DFT results

| Crystal | Symmetry | System | Method | Remark | Theoretical electronic band gap [eV] | measured |
|---|---|---|---|---|---|---|
| monoclinic H2 Hf1 S1 Se1 | C2/m | - | r2SCAN+D3(BJ) | - | 1.00 | - |
| rhombohedral In1 O3 Sc1 | R3c | fixed YScO3 cell | DFT-HSE06 | - | 4.05 | - |
| cubic cadmium peroxide | Pa-3 | ε_biax = -1.2% in the (110) plane | vdW-DF-C09 | - | 1.29 | - |
| tetragonal Cu1 Rh2 Zn1 | I-4m2 | fixed IrRh2Zn cell | DFT (LDA) | - | 0.00 | - |
| trigonal As2 Cu2 Nb1 | P-3m1 | - | WC | - | 0.00 | - |
| rhombohedral La1 Pt2 Si1 | R-3m | - | DFT-r2SCAN | - | 0.00 | - |
| trigonal Rb2PbCl6 (rubidium hexachloroplumbate) | P-3m1 | fixed Cs2PbCl6 cell | HISS+SOC | - | 3.42 | - |
| cubic Cu3 Sc1 | Fm-3m | fixed ScZn3 cell | HISS | - | 0.00 | - |
| gamma-silicon nitride | Fd-3m | - | DFT-PBEsol | - | 3.28 | band gap = 4.8 eV (cubic spinel, powder, soft X-ray absorption and emission spectroscopy) |
| orthorhombic ordered In0.75Ga0.25As0.5P0.5 | Pmm2 | - | DFT-HSE06 | - | 0.97 | - |
| tetragonal In2 Ir2 Sr1 | I4/mmm | - | MS-B86bl | - | 0.00 | - |
| Y2CoRh2Ge | C2/m | - | BEEF-vdW | - | 0.00 | - |
| Li2SiN2 | I4/mmm | - | B3PW91 | - | 2.20 | - |
| tetragonal Al1 Cu1 Pd2 | I4/mmm | - | r2SCAN+rVV10 | - | 0.00 | - |
| tetragonal As1 Mn1 Sr1 | P4/nmm | - | DFT (LDA) | not the ground state | 0.00 | - |
| rhombohedral Br6 Ca2 In1 Na1 | R3 | - | r2SCANh | - | 4.21 | - |